DFT results

Q: What does PET-OMAD-S (machine-learned potential) give for SrSnHf2O6 in P4/mmm (at 6 GPa)?
A: The atomic volume is 13.3 Å^3/atom.

Experimentally, SnO (P4/nmm) has a volume of 17.46 Å³/atom (diffraction).
Q: What does r²SCAN+D3(BJ) give for SnO in Cmce (initial space group Cmce)?
A: The atomic volume is 17.8 Å^3/atom.

Q: What does r²SCAN give for ordered Hf0.5Zr0.5SnS4 in C2/m (+1% strain applied along the [010] axis)?
A: The atomic volume is 23.8 Å^3/atom.

In experiments on LiBr (Fm-3m), the volume is 20.81 Å³/atom (diffraction).
Q: What does PBEsol give for rocksalt LiBr?
A: The atomic volume is 19.8 Å^3/atom.